Cs2MgH4 [I4/mmm] | revTPSS | calculated VBM–CBM gap: 3.55 eV
Ca2 Pt3 Zn1 [R$\bar{3}$m] | r2SCAN+SOC | average volume per atom: 18.3 Å³ per atom
Al2 N4 Sn1 Zn1 [I$\bar{4}$] | HISS | calculated VBM–CBM gap: 3.86 eV
Mo2 Ru4 Si5 Ta1 [I4/mmm] | DFT-r2SCAN | calculated VBM–CBM gap: 0.00 eV
CaZnGe [P63/mmc] | DFT-HSE06 | average volume per atom: 22.0 Å³ per atom
Cu1 Hg2 Sc1 Se4 [I$\bar{4}$] | TASK | calculated direct band gap: 1.248 eV
magnesium nitride chloride (Mg$_2$NCl) [P6$_3$/mmc] | DFT-PBEsol (remark: without LO-TO splitting) | ω$_{max}$(Γ): 578 cm-1
As2 Ga1 In5 P2 Sb2 [C2] | HISS | electron band mass: 0.06 m_e
silver selenogallate (AgGaSe$_2$) [P$\bar{4}$m2] | DFT (LDA) (remark: doubtful: it includes the strain energy of another functional's geometry) | heat of formation: -0.34 eV/atom [lab value: AgGaSe2 (I-42d): formation enthalpy = -239.4 kJ/mol, or -0.6203 eV/atom (298 K, EMF)]
As3 Ga2 In2 P1 [P3m1], uniaxially strained by +1.2% along [0001] | DFT-PBEsol | minimum optical phonon frequency ω$_{min}$ at the Γ point (imaginary modes negative): 38.08 cm-1
Au1 Ca1 Pt1 Sr1 [F$\bar{4}$3m] | DFT-HSE06 | calculated VBM–CBM gap: 0.00 eV
Al1 Ta1 [P2$_1$3], lattice fixed to that of TaSi | DFT-r2SCAN | N(E) within ~0.2 eV of E$_F$: 0.692 states/eV per atom
S4 W1 Zr1 [P$\bar{6}$m2] | RPA@r2SCAN | heat of formation: -1.19 eV/atom
CN [Pnnm] | PET-OMat-S (machine-learned potential) (remark: without LO-TO splitting) | ω$_{max}$(Γ): 1326 cm-1 [lab value: CN (Pbca): highest zone-centre phonon = 2340 cm⁻¹ (20 K, Raman spectroscopy)]
K2NaH2F [Cm], +2.4% biaxial strain in the (001) plane | G0W0+BSE | binding energy of the lowest Q = 0 exciton: 1.140 eV | spectral position of the lowest-energy bright exciton: 5.066 eV | 589 nm refractive index with excitonic contributions included: 1.623
Hf2 Sb3 Sn1 [P$\bar{4}$m2], (100) in-plane biaxial strain of +2.25% | DFT-HSE06 (remark: without LO-TO splitting) | ω$_{max}$(Γ): 196 cm-1
Pt1 S2 Sn1 Te2 [P2/m], uniaxially strained by -2.4% along [100] | r2SCAN+D3(BJ) | energy difference ΔE with respect to the unstrained lattice: 0.982 meV per atom | uniaxial stress (+ tensile, − compressive): -0.493 GPa
Pt1 Rb2 Se2 [Immm], +3.6% (100) biaxial strain, out-of-plane dimension fixed | DFT-r2SCAN | static dielectric constant ε$_0$: 9.9
As1 B4 P1 Sb2 [I$\bar{4}$2m], (001) in-plane biaxial strain of +3% | r2SCAN+D3(BJ) | calculated VBM–CBM gap: 0.60 eV
As4 La3 Y1 [Cmmm] | DFT-PBEsol | N(E) within ~0.2 eV of E$_F$: 0.110 states/eV per atom | Hill shear modulus: 44.12 GPa | aggregate Young's modulus Y (VRH): 110.3 GPa | Poisson's ratio (Voigt–Reuss–Hill average): 0.250 | longitudinal wave speed c$_L$ in a polycrystal: 4.649 km s⁻¹ | polycrystalline shear wave velocity: 2.685 km s⁻¹
NbW2Pd3 [P4/mmm] | r2SCAN+SOC | average volume per atom: 15.4 Å³ per atom
Co1 Ni4 Pd1 [Cmmm] | EAM (force field) | minimum optical phonon frequency ω$_{min}$ at the Γ point (imaginary modes negative): 146.9 cm-1
As3 Ga6 N2 P1 [P3m1] | r2SCAN+SOC (remark: doubtful: it includes the strain energy of another functional's geometry) | heat of formation: -0.24 eV/atom
Ga1 Ir1 Ti1 Zn1 [F$\bar{4}$3m] | DFT-PBEsol | average volume per atom: 14.2 Å³ per atom